[PBEsol] TiSO₅ (Pnma), -2% uniaxial strain parallel to [010]: volume = 13.6 Å³/atom; vs expt.: unstrained TiSO5 (Pnma): volume 12.95 Å³/atom (298 K, diffraction)
[SevenNet-l3i5 (machine-learned potential)] PdFe₅ (P-6m2) (remark: without LO-TO splitting): top optical phonon = 418 cm-1
[PBEsol] K₂WO₄ (C2/m): mean electron mass = 0.58 m_e
[PBE+D3(BJ)] Au₂CdGeO₄ (P-3m1): energy of formation = -0.45 eV/atom
[PBE] Nb2RuIrO8 (Cmmm), -1.5% uniaxial strain along [010]: net moment = 0.07 μB/atom
[PBE] Fe₄MnSi₃ (Amm2): lattice constant a = 4.681 Å, lattice constant b = 11.62 Å, lattice constant c = 6.790 Å
[PBE] Ba₂FeNbO₆ (Amm2), biaxial ε∥ = -1.5%, (001) plane: net moment = 0.42 μB/atom
[PBEsol] Cr₂NF (R-3m) (remark: doubtful): density = 5.578 g/cm³, mean distance to the nearest neighbour = 1.905 Å, lattice constant a = 2.869 Å, lattice constant c = 17.17 Å, mean distance from the Cr site to its 4 nearest neighbours = 1.911 Å